{"formula": "triclinic ordered Cd0.25Zn0.75O", "sg": "P1, no. 1", "case": "P1 site ordering, fraction of unlike pairs = 42%", "xc": "DFT (PBE)", "remark": "doubtful: it includes the strain energy of another functional's geometry", "formation energy from the elements [eV/atom]": -1.28}
{"formula": "Pb2RuGeO6", "sg": "I4/m", "xc": "DFT (PBEsol)", "mean atomic volume [Å³/atom]": 11.8}
{"formula": "tetragonal LaBiAl2O6", "sg": "P42/mcm, no. 132", "case": "biaxial ε∥ = -3%, (001) plane", "xc": "PET-OMat-S (machine-learned potential)", "mean atomic volume [Å³/atom]": 10.7}
{"formula": "TiNbCuAl5", "sg": "P4/mmm", "case": "+2% biaxial strain in the (001) plane", "xc": "r2SCAN meta-GGA", "unit-cell edge length a [angstrom]": 3.874, "unit cell dimension c [angstrom]": 8.460, "crystallographic density Dx [g cm⁻³]": 4.438, "average nearest-neighbor distance ⟨dNN⟩ [angstrom]": 2.739, "minimum first-shell distance around Nb [angstrom]": 2.739, "longest Nb bond length in the first coordination shell [angstrom]": 2.920}
{"formula": "monoclinic CoCuAl5", "sg": "Cm, no. 8", "xc": "DFT (PBEsol)", "average nearest-neighbor distance at the 12-coordinate Cu site [angstrom]": 2.724}
{"formula": "cubic K2NaAsCl6", "sg": "Fm-3m, no. 225", "case": "under an applied pressure of 2 GPa", "xc": "HSE06@PBE", "computed direct band gap [eV]": 4.266}
{"formula": "monoclinic ReCrO4", "sg": "C2/m, no. 12", "xc": "PBE+U", "mean atomic volume [Å³/atom]": 10.8, "experiment": "volume 10.23 Å³/atom (diffraction)"}
{"formula": "rhombohedral Cs2LiOs2O6", "sg": "R-3, no. 148", "xc": "SevenNet-l3i5 (machine-learned potential)", "remark": "doubtful: it relaxed to a cell whose proportions differ from the given one's by over 8%", "formation energy from the elements [eV/atom]": -1.22}